DFT results

HfTiNi2H6 in Amm2 by r2SCAN → net moment 0.00 μB/atom
trigonal ordered Zr0.5Ti1.5C in No. 164 by revTPSS → volume 14.1 Å³/atom
orthorhombic GaMgF5 in No. 20 by HSE06 → theoretical least direct gap 8.44 eV
Cd4BeTe5 in I-4 by AMSET (on r²SCAN's bands) → mobility of electrons in the cell 451.9 cm²/(V s), mobility of holes in the cell 50.7 cm²/(V s)
triclinic VCuF6 in No. 2 by spin-polarised G0W0 from HSE06 (with r²SCAN+U's spin-orbit coupling added) → splitting of the conduction edge between the spins by G0W0 from HSE06 with spin-orbit coupling 0.60 eV, band gap by G0W0 from HSE06 with spin-orbit coupling 5.25 eV, margin from the conduction edge up to the lowest empty d level by G0W0 from HSE06 with spin-orbit coupling 0.00 eV
tetragonal AlGaAg2S4 in No. 82 by r2SCAN → energy of formation -0.77 eV/atom
SrZr(BO3)2 in R-3 by HSE06 → theoretical band gap 6.49 eV
Ag2HgGeSe4 in I-42m by r2SCAN → density 6.28 g/cm³, energy above competing phases 8 meV/atom, cohesive energy 2.77 eV/atom
orthorhombic copper germanate by r²SCAN+U+rVV10 → bulk modulus 66 GPa; vs lab value: bulk modulus = 40 GPa (energy-dispersive synchrotron X-ray diffraction)
Gd3CuO6 in P-1 by r²SCAN+U+rVV10 → bulk modulus 138 GPa
monoclinic CdCa2As2 in No. 8 by r²SCAN+rVV10 → volume 24.7 Å³/atom; vs lab value: volume = 25.00 Å³/atom (296 K, diffraction)
orthorhombic TlLiCl2 in No. 63 by HSE06 → theoretical least direct gap 4.60 eV
tetragonal Au3SrSi in No. 129 by r2SCAN → energy of formation -0.61 eV/atom
rhombohedral antimony selenide by HSE06 → theoretical band gap 0.32 eV; vs lab value: Sb2Se3 (orthorhombic, Pnma): band gap = 1.2 eV (0 K, approximate)
trigonal AlYTeO6 in No. 163 by r2SCAN → shear modulus 86 GPa, Young's modulus 220 GPa
Ca3Al3N5 in P-1 by a fit to the RPA's screening (on r²SCAN's bands) → inverse range of the screening 1.35 Å⁻¹